Computed values

According to LDA, a (0001) film of LiNbO3 (~9 Å thick, outermost Li replaced by Na) has an electron affinity (EA) of 1.16 eV.
At the GGA-PBE level, a (111) film of PtNi3 (~8 Å thick, outermost Pt replaced by Al) shows a total magnetic moment per atom of 0.34 Bohr magnetons per atom.
According to PET-MAD-S 1.6+D3(BJ) (machine-learned potential), In2AlAsSb2 (P3m1) has a volume per atom of 30.4 A^3/atom.
According to LDA, MoFeGa (I4mm) (remark: doubtful: it includes the strain energy of another functional's geometry) has a formation energy per atom of -0.17 eV atom⁻¹.
According to GGA-PBEsol, a (100)-oriented surface of Li3AgCl3Br (I4mm) (5.2 Å slab) has a VBM depth below vacuum of 6.41 eV.
When the (110) surface of ZnSe (F-43m) is measured, the ionisation energy is 6.82 eV ((110) face). At the PBEsol+D3(BJ) level, a (110)-oriented surface of zinc-blende ZnSe (F-43m) (10.0 Å slab) shows a VBM depth below vacuum of 5.82 eV.
At the r2SCAN+rVV10 level, a (110)-oriented surface of InLiO (P4/mmm) (10.4 Å slab) shows an electronic density of states near the Fermi level (within about 0.2 eV) of 0.113 states/eV per atom.
According to WC, a (10-10)-oriented surface of Mg2SnS3 (P-3m1) (13.1 Å slab) has an electron affinity (EA) of 2.98 eV.
At the GGA-PBEsol level, a neutral germanium monovacancy (VGe) in a sheet of GeSSe (in-plane strain εxx = εyy = -1%, 36 atoms per cell, elemental reference states) (remark: doubtful) shows an E_f of 2.26 eV.
At the LAK level, Ti2GeO6 (C2) (remark: doubtful) shows a me* of 1.56 mₑ.
At the PBE+D3(BJ) level, a germanium-on-gallium substitution (GeGa) (site 1 of 2) in AlInGa2S6 (R3) (site fraction 1/6) (remark: doubtful: it includes the strain energy of another functional's geometry) shows an energy of substitution of 1.24 eV.
At the SevenNet-0 (machine-learned potential) level, HfZrTiN3 (P3m1) shows a formation energy per atom of -1.75 eV atom⁻¹.